Simulation summary

[r2SCANh] Ga2Te [P41212]: V/N = 29 Å³/atom
[DFT-r2SCAN] MgHfAuB3 [P-3m1]: ΔH_f = -0.6 eV per atom
[AMSET without the carriers' screening of phonons (r2SCAN's bands fitted to HSE06's, with spin-orbit coupling)] PbSnSe2 [P2_1/c], temperature: 600, bands: hse06, carriers: electrons, doping: 19: electron mobility at 600 K (AMSET) = 43 cm² V⁻¹ s⁻¹, electron mobility μ_e at 600 K along the second-highest-mobility axis (AMSET) = 41 cm² V⁻¹ s⁻¹, ratio of POP to total scattering rate for electrons in the pristine crystal at T = 600 K = 98 %, Fröhlich scattering rate for electrons in the pristine material at 600 K = 111.0 per ps, μ_e (n = 10¹⁹ cm⁻³, 600 K, AMSET) = 41 cm² V⁻¹ s⁻¹, AMSET n-type conductivity at 600 K for n = 10¹⁹ cm⁻³ = 65 S/cm
[DFT-PBEsol] Ir2Ga2Si [P-3m1]: net spin moment = 0.0 μB per atom
[DFT-r2SCAN] NaBeB3O6 [Pna2_1]: (e31,f²/ε)_max = 9.3 GPa
[r2SCAN+rVV10] Y3BiTe2 [Immm]: ΔH_f = -1.4 eV per atom
[DFT-r2SCAN] Ga5Sb4P [I-4]: V/N = 27 Å³/atom
[r2SCAN+rVV10] tolbachite (copper(II) chloride): shear modulus μ = 12 GPa, E = 32 GPa
[r2SCAN+rVV10] RbVCl6 [C2/c], (511) surface: E_surf = 0.3 J/m²
[DFT-r2SCAN] Ba13O12 [I4/m]: minimum ħω_p over polarizations = 1.58 eV, middle principal plasma frequency normalised by the highest = 0.58, solar absorption efficiency of a flat surface = 82 %, −ε_1/ε_2 at 1550 nm = 2.85, reflectance (1550 nm) = 47 %, reflectivity difference ΔR between polarisations at λ = 1550 nm = 63 points
[r2SCAN+rVV10] Mo3B2S9 [P-62m]: volumetric mass density = 3.91 g/cm3, decomposition energy (negative if stable) = 31 meV per atom, E_coh = 4.94 eV per atom
[DFT-r2SCAN] 2H β-gallium selenide: calculated E_P at the smallest direct gap = 2.99 eV
[DFT-r2SCAN] IrBeB [Pnma]: TD-DFT reflectivity R at λ = 58.4 nm = 29.3 %, TD-DFT reflectivity R at λ = 30.4 nm = 1.3 %, inverse absorption coefficient α⁻¹ at 58.4 nm from time-dependent density functional theory = 6.4 nm, inverse absorption coefficient α⁻¹ at 30.4 nm from time-dependent density functional theory = 19.3 nm
[rev-vdW-DF2] ammonium chloride phase III: V/N = 9 Å³/atom
[DFT-PBEsol] Al7Ta3N12 [P31m]: volumetric mass density = 6.16 g/cm3, decomposition energy (negative if stable) = 178 meV per atom
[DFT-PBEsol] Ti4Nb2GaAlH2 [I4/mmm]: bulk modulus B = 147 GPa
[r2SCANh] NaNbO2 [P63/mmc]: static relative permittivity = 10
[DFT-r2SCAN] MnCoSn [Cmcm], (021) surface: work function φ = 3.9 eV
[Boltzmann equation in the hybrid HSE06] RuIr2ZnGa2Ge2 [Pnna] (remark: k-mesh untested): max/min LTC anisotropy at 300 K (DFT-HSE06 + BTE) = 1.37, lowest directional lattice thermal conductivity at 300 K from the Boltzmann transport equation with HSE06 = 1.69 W m⁻¹ K⁻¹, average lattice thermal conductivity at 300 K (HSE06) = 2.07 W m⁻¹ K⁻¹
[DFT-HSE06] nickel orthotellurate [Ia-3]: calculated bandgap energy = 3.0 eV; vs experiment: Ni3TeO6 (R3): optical gap = 2.6 eV (roughly, the onset of strong interband transitions, at 4.2 and 300 K, from optical transmittance, on a single crystal)
[DFT-r2SCAN] Cu3SeS2 [R-3m]: volumetric mass density = 5.15 g/cm3, decomposition energy (negative if stable) = 2 meV per atom, E_coh = 3.61 eV per atom, Fermi-level density of states = 0.65 per eV per atom
[r2SCAN+U] Na2SrCoO4 [I-42m]: volumetric mass density = 3.88 g/cm3
[DFT-r2SCAN] Fe3Cu2Au3 [P4/mmm], (110) surface: work function φ = 4.7 eV
[Boltzmann equation in PET-MAD, on a structure that the potential relaxed and DFT didn't, with Mg's mass set to 65.4] Mg3P2O8 [P2_1/c], temperature: 300, mass of: Mg, mass: 65.4: relative coherence contribution to the lattice thermal conductivity at 300 K (BTE, machine-learned potential, mass of one element modified) = 6.00 %, Γ_4ph/Γ_total of heat-carrying modes (300 K, MLIP-based BTE, modified mass for one element) = 7.0 %, phonon mean free path at 50% cumulative lattice thermal conductivity at 300 K (BTE, machine-learning potential, one element's mass changed) = 24.6 nm, lattice thermal conductivity along the a axis at 300 K from the Boltzmann transport equation using a machine learning interatomic potential, with the mass of one element altered = 4.66 W m⁻¹ K⁻¹, κ_L along b at 300 K (BTE, MLIP, one element's mass modified) = 3.92 W m⁻¹ K⁻¹, c-axis lattice thermal conductivity κ_l at T = 300 K from Boltzmann transport with a machine-learning force field (MLFF) and a modified mass for one atomic species = 5.94 W m⁻¹ K⁻¹